Computed values

Sb3GaSeS3Te2 (Cm, No. 8), freestanding sheet, 2-layer; r2SCAN+D4 (remark: doubtful); ionisation energy: 5.8 eV
AuCu3-type YIn3 (Pm-3m, No. 221); PBEsol; density of electronic states g(E) within roughly 0.4 eV on either side of the Fermi level: 0.432 states/eV per atom
KCo2In9 (P6/mmm, No. 191), neutral In vacancy (2-fold site), 24-atom cell, μ_i = μ_i(pure element); PET-OMat-S (machine-learned potential); E_form: 1.3 eV
Zn3CdO4 (Pm-3m); PBEsol; bulk modulus B: 173 GPa
HfSi2 (Fddd, No. 70); PW91; density of electronic states g(E) within roughly 0.4 eV on either side of the Fermi level: 0.317 states/eV per atom
Ga2AlP3 (P3m1), Pb substituting for Ga (site 3 of 4), 1 in 12; r²SCAN; calculated max. energy gap near E_F: 1.035 eV; calculated E_LUMO − E_HOMO: 0.000 eV
IrAsI (P3m1), sheet, 4 layers; PBE+D3(BJ) (remark: doubtful); z_max − z_min of the atomic positions: 18.98 Å
MoGe2 (Pnma); PBEsol; mean atomic volume: 15 Å³/atom; vs observed: volume 15.65 Å³/atom (diffraction)
Zr2CS MAX phase (P63/mmc), (11-20) surface, 8.5 Å film; LDA; work function φ: 3.6 eV
delafossite PtCoO2, (11-20) facet, t_film = 5.6 Å; PBEsol; work function φ: 4.9 eV
AgO4I (I-42m, No. 121), (100) facet, t_film = 13.0 Å; r²SCAN (remark: doubtful: it includes the strain energy of another functional's geometry); γ_surf: 0.2 J m-2
1T-TaS2 (P-3m1, No. 164), freestanding sheet, 1-layer; r2SCAN+D3(BJ); mean distance to the closest neighbouring atom: 2.468 Å; z_max − z_min of the atomic positions: 3.031 Å; length of lattice vector a: 3.374 Å